Calculated properties

| compound | symmetry | system | experiment | method | remark | result |
|---|---|---|---|---|---|---|
| Rb2PtH6 | Fm-3m | neutral Rb vacancy, 36-atom cell | - | HSE06 | - | theoretical widest gap near the Fermi level 4.651 eV; theoretical gap between filled and empty levels 0.000 eV; net spin moment of the cell 1 μB; largest spin moment on one atom 0.024 μB |
| AgNCO | Cmcm, orthorhombic | - | optical gap = 4.0 eV (optical) | DD-r2SCANH | - | theoretical widest gap near the Fermi level 4.264 eV; theoretical gap between filled and empty levels 4.264 eV |
| GaAlN2 | Cm, monoclinic | neutral vacancy on the N sublattice (site 3 of 6), 36-atom supercell | - | r2SCAN | - | theoretical widest gap near the Fermi level 2.092 eV; theoretical gap between filled and empty levels 0.324 eV |
| MgPb2SnTe4 | P2/m, monoclinic | neutral vacancy on the Pb sublattice (site 2 of 2), 32-atom supercell | - | HSE06 | - | theoretical widest gap near the Fermi level 0.547 eV; theoretical gap between filled and empty levels 0.000 eV |
| CaBi2SnO6 | R3, rhombohedral | Cl incorporated on the O sublattice (4-fold site), substitution level 1/18 | - | PBEsol | - | theoretical widest gap near the Fermi level 2.015 eV; theoretical gap between filled and empty levels 0.000 eV |
| Mo4SSe2Te5 | Cm | - | - | HSE06 | - | theoretical widest gap near the Fermi level 1.103 eV; theoretical gap between filled and empty levels 1.103 eV |
| ZnIn3AsSe4 | P1, triclinic | Hf incorporated on the In sublattice (site 2 of 3), substitution level 1/12 | - | HSE06 | doubtful: the moment doesn't fit the electron count, so bands are partly filled on this k-mesh | theoretical widest gap near the Fermi level 1.725 eV; theoretical gap between filled and empty levels 0.000 eV; net spin moment of the cell 0.750 μB; largest spin moment on one atom 0.308 μB |
| Cs2RbInI4 | P2/m, monoclinic | Hg incorporated on the In sublattice, substitution level 1/4 | - | HSE06 | - | theoretical widest gap near the Fermi level 2.356 eV; theoretical gap between filled and empty levels 0.823 eV; net spin moment of the cell 1 μB; largest spin moment on one atom 0.480 μB |